With r²SCAN+rVV10+SOC, we obtain for MgCd2ZnTe4 [R3m] a mean electron effective mass of 0.11 electron masses.

Calculations on intermetallic Cu₃Ga [I4/mmm, no. 139] with MACE-MPA-0 (machine-learned potential) yield a formation energy of -0.11 eV per atom.

Calculations on ordered RuGe₀.₂₅Si₀.₇₅ [R3, no. 146] with BEEF-vdW yield a shear modulus (Hill average) of 96.80 GPa, a Young's modulus (Hill average) of 249.2 GPa, an elastic constant C11 of 342.4 GPa, an elastic constant C12 of 133.9 GPa and an elastic constant C13 of 112.0 GPa.

With HSE06, we obtain for intermetallic Rh₃Pt₃Au₂Zn₄ [I4/mmm, no. 139] (-0.8% uniaxial strain along [001]) a density of states within about 0.4 eV of the Fermi level of 0.447 states/eV per atom, an energy relative to the unstrained cell of 0.294 meV/atom and a uniaxial stress, positive in tension of -0.439 GPa.

Calculations on VCrNi8 [P4/m] (+2.4% biaxial strain in the (001) plane, other dimensions held) with r2SCAN yield a density of states within about 0.2 eV of the Fermi level of 1.283 states/eV per atom, an energy relative to the unstrained cell of 18.54 meV/atom and a mean in-plane stress, positive in tension of 10.90 GPa.

Calculations on intermetallic V₅Pd [Cmmm, no. 65] with HSE06 (remark: without LO-TO splitting) yield a highest zone-center phonon frequency of 303 cm⁻¹.

Calculations on spinel MgV₂O₄ [Fd3̄m, no. 227] (+0.8% uniaxial strain along [001]) with rev-vdW-DF2+U (remark: not the ground state) yield a density of states within about 0.4 eV of the Fermi level of 0.464 states/eV per atom, a spin polarisation near the Fermi level of 100 % and a largest spin moment on one atom of 1.894 μB. Measurements on MgV2O4 (Fd-3m) find an ordered moment of 0.47 μB (for V, the component along c, at a low temperature, by neutron diffraction, on a single crystal).

Calculations on LiRhF₆ (lithium rhodium fluoride) [R3̄, no. 148] with SevenNet-l3i5 (machine-learned potential) yield a formation energy of -1.85 eV per atom.

With r2SCAN, we obtain for AgCuZnGeSe₄ [I4̄, no. 82] a volume of 23.3 Å³ per atom.

With HSE06, we obtain for Pd₅AlGe (palladium aluminum germanide) [P4/mmm, no. 123] (on the lattice of Pd5SnGe) a density of states within about 0.2 eV of the Fermi level of 0.234 states/eV per atom.

Calculations on BeHg₃TeS₃ [R3m, no. 160] with SOGGA yield a highest zone-centre vibration of the computed cell of 515.1 cm⁻¹ and an energy of mixing from BeHg3Te4 and BeHg3S4 in the P-43m structure of 20.81 meV/atom.

Calculations on HgP2 [I4122] with PBEsol (remark: without LO-TO splitting) yield a highest zone-center phonon frequency of 449 cm⁻¹.